Computed values

At the DFT-r2SCAN level, Cd3Hg2S5 in R3m (-2% uniaxial strain along [0001]) (remark: without LO-TO splitting) shows a top zone-centre optical mode of 295 cm^-1.
At the DFT-r2SCAN level, CsKGa2Pb2 in P4mm (remark: without LO-TO splitting) shows a top zone-centre optical mode of 149 cm^-1.
At the DFT-r2SCAN level, wurtzite CdS (remark: without LO-TO splitting) shows a top zone-centre optical mode of 295 cm^-1. Experiment gives CdS (F-43m) a highest zone-centre phonon of 246 cm⁻¹ (film, 4.1 nm, 100 K, in situ resonant Raman).
At the DFT-PBEsol level, TaIrCoAl in P4mm (remark: without LO-TO splitting) shows a top zone-centre optical mode of 352 cm^-1.